DFT results

Formula & Space group & System & Method & Remark & Computed band gap [eV] & experiment \\
\hline
NaLiCu2Se2 & P4mm & +3% uniaxial strain along [001], other dimensions held & PW91 & - & 0.2 & - \\
WMoSe2Te2 & - & sheet & DFT (PBEsol) & doubtful: the gap is so narrow that the bands may be crossed or inverted & 0.1 & - \\
Cd1 Mg4 O6 Zn1 & No. 6 & +0.5% biaxial strain in the (001) plane & r2SCAN meta-GGA & - & 3.2 & - \\
tin ditelluride (SnTe$_2$) & No. 164 & - & PBE+D3(BJ) & - & 0.0 & - \\
Ho2 K1 Rb1 S4 & No. 12 & - & HSE06 hybrid DFT & - & 3.3 & - \\
molybdenum disulphide (MoS$_2$) & - & two-dimensional structure, +3% biaxial strain in its plane & DFT (PBE) & - & 1.0 & - \\
SrC2-II & C2/c & -3% uniaxial strain along [001] & PBE0@PBE & - & 4.3 & - \\
ordered HgSe$_{0.75}$Te$_{0.25}$ & No. 156 & - & HSE06 hybrid DFT & - & 0.0 & - \\
Co5 Cu1 & No. 164 & +0.8% biaxial strain in the (0001) plane & WC & - & 0.0 & - \\
tellurium (Te) & No. 152 & - & rSCAN & - & 0.5 & band gap 0.33 eV (0 K) \\
2H-YCuO$_2$ & No. 194 & at 12 GPa & HSE06 hybrid DFT & - & 4.1 & YCuO2 (phase not stated) at ambient pressure: optical gap 3.5 eV \\
indium arsenide (InAs) & No. 186 & on the lattice of InSb & HSE06 hybrid DFT & - & 0.0 & unstrained InAs (zincblende, F-43m): band gap 0.35 eV (300 K) \\
Mg1 O2 Sn1 & No. 11 & +2.4% shear strain between [001] and [010] & HSE06@PBE & - & 2.6 & - \\
low cristobalite (silica) & - & - & PBE+D3(BJ) & - & 5.7 & SiO2 (amorphous, fused silica): band gap 9.0 eV (298 K) \\
Al1 La2 O6 Sc1 & No. 148 & - & PBE0 & - & 6.9 & - \\
CuAu-ordered GaP$_{0.5}$As$_{0.5}$ & - & - & r2SCAN meta-GGA & - & 1.6 & GaP0.5As0.5 (alloy, F-43m): band gap 2.0 eV (300 K) \\
ilmenite-type lithium tantalate & - & - & revPBE & - & 4.4 & LiTaO3 (R3c): band gap 4.7 eV \\
lead tetrafluoride (PbF$_4$) & No. 139 & on the lattice of SnF4 & PBE+D3(BJ) & - & 1.8 & - \\
zincblende zinc oxide & - & - & PBE+U & - & 1.2 & band gap 3.27 eV (zinc blende) \\
Ag3 As1 P2 Pb3 & No. 174 & - & DFT (PBE) & - & 0.0 & - \\
Ge2 N8 Si3 Sn1 & No. 12 & +2.4% uniaxial strain along [100] & DFT (PBEsol) & - & 1.0 & - \\
S2 Se1 Sn4 Te1 & No. 65 & - & HSE06 hybrid DFT & doubtful: the step to a band edge, which was taken from another method's bands, may not hold here & 0.0 & - \\
GaPO4 & I-4 & - & HSE06@PBE & - & 6.8 & GaPO4 (P3121): band gap 7.1 eV \\
Ag1 In1 & No. 166 & +3% biaxial strain in the (0001) plane, other dimensions held & r2SCAN+rVV10 & - & 0.0 & - \\